Calculated properties

formula, symmetry, case, functional, remark, highest Γ-point phonon frequency [cm^-1], measured
Ti-Nb-Mo-Al compound TiNbMoAl, "P4mm, tetragonal", -, MACE-MPA-0 (machine-learned potential), without LO-TO splitting, 277, -
Ag2GeS2Te, Cmc21, -, PET-MAD-S 1.6 (machine-learned potential), without LO-TO splitting, 377, -
AlB2GaN4, "Amm2, orthorhombic", ε_biax = -1.5% in the (001) plane, PET-OMat-S (machine-learned potential), without LO-TO splitting, 938, -
CdZn3Se4, R3m, -, PET-OMAD-S (machine-learned potential), without LO-TO splitting, 233, -
Ge5Si2Sn, "Cmm2, orthorhombic", -, GFN1-xTB (tight binding), without LO-TO splitting, 333, -
lanthanum tantalum oxide (LaTaO4), "I41/amd, tetragonal", with the lattice vectors of LaVO4, r2SCAN meta-GGA, without LO-TO splitting, 962, "unstrained LaTaO4 (P21/c): highest zone-centre phonon 832 cm⁻¹ (polycrystal, 97.5% dense, infrared reflectivity fit)"
Sr2CaGaN3, P4/mmm, +5.4% shear strain between [110] and [001], DFT (PBEsol), without LO-TO splitting, 807, -
indium strontium fluoride (In2SrF4), "I4/mmm, tetragonal", -, DFT-LDA, without LO-TO splitting, 355, -
Ag2O5Se2Sr3Y2, "I4/mmm, tetragonal", -, r2SCAN meta-GGA, without LO-TO splitting, 680, -
scandium gallium carbide (Sc6Ga2C), "Fm-3m, cubic", -, r2SCAN meta-GGA, without LO-TO splitting, 545, -
Cu3AsTe2Se2, C2, +1% uniaxial strain along [001], r2SCAN meta-GGA, without LO-TO splitting, 207, -
calcium zinc germanide (CaZnGe), "P4/nmm, tetragonal", -, HSE06 hybrid DFT, without LO-TO splitting, 206, -